Calculated properties

crystal; space group; system; theory; remark; result; expt.
Al2SbTe4; P4/nnc; -; r2SCAN+rVV10; -; "per-axis rms displacement of Al atoms from equilibrium at 0 K 0.056 Å; per-axis rms displacement of Sb atoms from equilibrium at 0 K 0.044 Å; per-axis rms displacement of Te atoms from equilibrium at 0 K 0.042 Å"; -
HfPdAs; P-62m; -; PBEsol + spin-orbit coupling; -; "ρa(300 K) 110 μΩ·cm; c-axis resistivity at 300 K 76 μΩ·cm"; -
Hf4CN3; Pm-3m, cubic; -; PBEsol + spin-orbit coupling; -; "temperature coefficient of resistance (TCR) at 300 K 0.43 % per K; ρ(77 K) 1.4 μΩ·cm; 300 K resistivity of a 8 nm line along the most conductive of the three axes 20 μΩ·cm; current-weighted carrier mean free path ℓ (300 K) 7.4 nm; τ_Drude (300 K) 7.3 fs; κel at 300 K from the Wiedemann–Franz relation 59 W/m·K"; -
MgHf2O5; Cmcm, orthorhombic; positive charge carriers (holes); HSE06 + spin-orbit coupling; -; "maximum power factor per unit relaxation time (PF/τ) at 300 K 14 ×10¹⁰ W/(m K² s); maximum power factor per unit relaxation time (PF/τ) at 600 K 29 ×10¹⁰ W/(m K² s); maximum power factor per unit relaxation time (PF/τ) at 900 K 38 ×10¹⁰ W/(m K² s)"; -
YScO3; P63cm, hexagonal; -; r2SCAN; -; "Psp 6.1 μC/cm²; ferroelectric switching barrier (upper bound) 1.8 meV atom⁻¹; upper bound to the double-well depth of the polar distortion 1.8 meV atom⁻¹; intrinsic coercive field Ec (upper bound) 5.3 MV/cm; energy difference ΔE (non-polar reference minus polar structure) 1.8 meV atom⁻¹"; -
calcite-type ScBO3; R-3c, rhombohedral; -; r2SCAN; -; "percentage change in lattice constant a for a volume change of 1% 0.22; % change in c per 1% change in cell volume 0.56"; -
RbAuBr4; P21/c; -; r2SCAN + spin-orbit coupling; "The undoped crystal's own electrons and holes change the coefficient by 10 μV/K or more up to 10¹⁸ per cm³ at 900 K, and the second set's often at heavier doping and lower temperature too. Those values hang on the gap, and on giving electrons and holes the same relaxation time. r2SCAN usually makes a gap too narrow. HSE06 gives these bands a gap of 2.38 eV; The holes are so heavy that they may hop rather than move in bands, which the calculation assumes"; intrinsic carrier concentration ni at T = 900 K 8.6e+16 cm^-3; -
Sr2BN2F; Pnma, orthorhombic; -; r2SCAN; -; "explicit (electron-phonon) part of the temperature derivative of the energy gap at 300 K -0.83 meV/K; fixed-lattice el-ph contribution to ΔEg(ZPR) -377 meV; phonon-induced band gap shift at 300 K (fixed lattice, including zero-point motion) -516 meV"; -
ZrOSe; P213; -; r2SCAN; -; "dω_max/dP 6.3 cm-1/GPa; Grüneisen constant of the highest-frequency vibration 1.62; minimum Grüneisen coefficient of vibrational modes with wavenumbers of at least 50 cm-1 0.09; bulk modulus 133 GPa"; -
CuInAl4Se8; C2, monoclinic; -; r2SCAN; signs depend on the cell's orientation; "piezoelectric coefficient d14 -0.3 pC/N; piezoelectric coefficient d16 3.3 pC/N; piezoelectric coefficient d21 2.9 pC/N; piezoelectric coefficient d22 -1.4 pC/N; piezoelectric coefficient d23 -1.7 pC/N; piezoelectric coefficient d25 -1.4 pC/N"; -
LiErP4O12; C2/c, monoclinic; at 600 kelvin; r2SCAN; -; "frequency below which phonons contribute 50% of κL 57 cm^-1; frequency below which phonons contribute 90% of κL 574 cm^-1"; -
NaLa2TaO6; P21/c; -; r2SCAN; -; "per-axis rms displacement of Na atoms from equilibrium at 298 K 0.092 Å; per-axis rms displacement of La atoms from equilibrium at 298 K 0.080 Å; per-axis rms displacement of Ta atoms from equilibrium at 298 K 0.065 Å; per-axis rms displacement of O atoms from equilibrium at 298 K 0.094 Å"; -
thiospinel CuFeCr4S8; -; -; r2SCAN; without LO-TO splitting; highest optical phonon frequency at Γ 385 cm^-1; -
LaMgB3O7; Cmme; holes; r2SCAN + spin-orbit coupling; -; "Seebeck coefficient at 900 K and a carrier concentration of 1e+18 cm⁻³ 893 μV/K; Seebeck coefficient at 900 K and a carrier concentration of 1e+19 cm⁻³ 695 μV/K; Seebeck coefficient at 900 K and a carrier concentration of 1e+20 cm⁻³ 497 μV/K; Seebeck coefficient at 900 K and a carrier concentration of 1e+21 cm⁻³ 300 μV/K"; -
Cu2GaAlTe4; I-4; electrons; r2SCAN + spin-orbit coupling; The undoped crystal's own electrons and holes change the coefficient by 10 μV/K or more up to 10¹⁸ per cm³ at 900 K, and the second set's often at heavier doping and lower temperature too. Those values hang on the gap, and on giving electrons and holes the same relaxation time. r2SCAN usually makes a gap too narrow. HSE06 gives these bands a gap of 1.39 eV; "Seebeck coefficient at 600 K and a carrier concentration of 1e+18 cm⁻³ -509 μV/K; Seebeck coefficient at 600 K and a carrier concentration of 1e+19 cm⁻³ -316 μV/K; Seebeck coefficient at 600 K and a carrier concentration of 1e+20 cm⁻³ -158 μV/K; Seebeck coefficient at 600 K and a carrier concentration of 1e+21 cm⁻³ -67 μV/K"; -
SrYAgTe2S; Cmcm, orthorhombic; positive charge carriers (holes); HSE06 + spin-orbit coupling; -; "maximum power factor per unit relaxation time (PF/τ) at 300 K 7.8 ×10¹⁰ W/(m K² s); maximum power factor per unit relaxation time (PF/τ) at 600 K 18 ×10¹⁰ W/(m K² s); maximum power factor per unit relaxation time (PF/τ) at 900 K 26 ×10¹⁰ W/(m K² s)"; -
Ba3SrMg4F16; Cm; at 300 K; r2SCAN; -; "third- to second-order force ratio F3/F2 in percent at classical thermal displacements 19; four-phonon percentage of the total scattering rate of heat-carrying phonons 20; percentage of κ_lat carried by phonon coherences 50"; -
ilmenite AgSbO3; R-3; -; r2SCAN; -; "Fröhlich polaron constant α of conduction electrons 1.20; conduction-band polaron binding energy 57 meV; electron effective mass including polaronic renormalisation 0.32 mₑ; hole Fröhlich coupling constant 3.70; hole polaron binding energy 185 meV; m* (hole polaron) 6.7 mₑ"; -
CsCr5S8; C2/m, monoclinic; at 300 kelvin; r2SCAN; -; "lattice contribution to the thermal conductivity parallel to a 4.4 W/m·K; LTC along the b-axis 14 W/m·K; lattice thermal conductivity along the c axis 3.7 W/m·K"; -
NiAs-type CrSb; -; -; r2SCAN; -; "phonon cutoff frequency 248 cm^-1; average phonon frequency ⟨ω⟩ 162 cm^-1; Debye temperature from the mean phonon frequency 311 K; largest phonon band gap 28 cm^-1; vibrational energy at 0 K 30.2 meV atom⁻¹; gravimetric heat capacity at constant volume (298 K) 0.271 J g⁻¹ K⁻¹"; Debye temperature 318 K (single crystal, calorimetric, T^3 term of low-temperature specific heat)
r-BS; R-3m, rhombohedral; -; HSE06; -; "clamped-ion dielectric permittivity ε(∞) 5.68; index of refraction 2.38; optical birefringence 0.600; sub-bandgap reflectance 0.167; αe 3.99 Å³ per formula unit"; -
WMoSe4; P-6m2, hexagonal; positive charge carriers (holes); r2SCAN + spin-orbit coupling; The undoped crystal's own electrons and holes change the coefficient by 10 μV/K or more up to 10¹⁸ per cm³ at 900 K, and the second set's often at heavier doping and lower temperature too. Those values hang on the gap, and on giving electrons and holes the same relaxation time. r2SCAN usually makes a gap too narrow. HSE06 gives these bands a gap of 1.30 eV; "Seebeck coefficient at 300 K and a carrier concentration of 1e+18 cm⁻³ 512 μV/K; Seebeck coefficient at 300 K and a carrier concentration of 1e+19 cm⁻³ 318 μV/K; Seebeck coefficient at 300 K and a carrier concentration of 1e+20 cm⁻³ 146 μV/K; Seebeck coefficient at 300 K and a carrier concentration of 1e+21 cm⁻³ 30 μV/K"; -
CdZnO2; Pna21; -; r2SCAN; -; "O rms displacement from equilibrium along a, ⟨u_a²⟩^(1/2), at 298 K 0.099 Å; rms displacement of O along the b axis at 298 K 0.097 Å; root mean square atomic displacement (O, ∥ c, 298 K) 0.106 Å"; -
half-Heusler ErAuSn; -; -; r2SCAN + spin-orbit coupling; The undoped crystal's own electrons and holes change the coefficient by 10 μV/K or more up to 10²⁰ per cm³ at 300 K, up to 10²⁰ at 600 K and up to 10²⁰ at 900 K, and the second set's often at heavier doping and lower temperature too. Those values, of which some even have their sign reversed, hang on the overlap, and on giving electrons and holes the same relaxation time. r2SCAN can close a real gap. In the DFT code and without spin-orbit coupling, HSE06 gives these bands a gap of 0.20 eV; "undoped electrical conductivity over relaxation time at 300 K 5.8 ×10¹⁸ per Ω m s; undoped electrical conductivity over relaxation time at 600 K 10 ×10¹⁸ per Ω m s; undoped electrical conductivity over relaxation time at 900 K 16 ×10¹⁸ per Ω m s"; -
Ag2InGaTe2Se2; C2; at 300 K; r2SCAN+rVV10; -; "lattice contribution to the thermal conductivity parallel to a 0.64 W/m·K; LTC along the b-axis 0.48 W/m·K; lattice thermal conductivity along the c axis 0.59 W/m·K"; -
YPaSe4; C2/m; at 600 K; r2SCAN+rVV10; -; "median velocity of phonons carrying heat along the best-conducting direction 1.9 km s⁻¹; median heat-carrier lifetime in the most thermally conductive direction 10 ps"; -
CuSO4·5H2O; P-1, triclinic; -; r2SCAN+rVV10 and HSE06; -; "strongest IR peak position 3315 cm^-1; IR intensity of the most intense mode 3594 km/mol; sum of infrared (IR) band intensities 23108 km/mol; highest polar longitudinal optical phonon frequency 3606 cm^-1"; -
Ba2MgAsP; Cmc21, orthorhombic; at 300 kelvin; r2SCAN+rVV10; -; "κL along a in a single 100 nm grain 2.5 W/m·K; phonon thermal conductivity in the b direction inside one 100 nm grain 0.97 W/m·K; c-axis lattice thermal conductivity of a single 100 nm grain 1.4 W/m·K"; -
Rh3Tl2S2; R-3m, rhombohedral; -; r2SCAN; -; highest phonon energy ħω_max 50 meV; -
BaBPO5; P3221, trigonal; -; r2SCAN; -; "phonon cutoff frequency 1249 cm^-1; highest LO phonon frequency at Γ 1249 cm^-1; average phonon frequency ⟨ω⟩ 528 cm^-1; Debye temperature from the mean phonon frequency 1014 K; largest phonon band gap 44 cm^-1; vibrational energy at 0 K 98.3 meV atom⁻¹"; -
Nb3Sb2Te5; I-43m, cubic; -; r2SCAN; -; "frequency of the most intense Raman mode 176 cm^-1; percentage share of the strongest Raman line in the spectrum's area 30; Raman efficiency of the strongest peak 7400 ×10⁻⁹ per cm per sr; total Raman scattering efficiency 24000 ×10⁻⁹ per cm per sr; average high-frequency dielectric constant ε∞ 21.60"; -
chalcopyrite-type LiPN2; -; -; r2SCAN; -; εs 8.7; -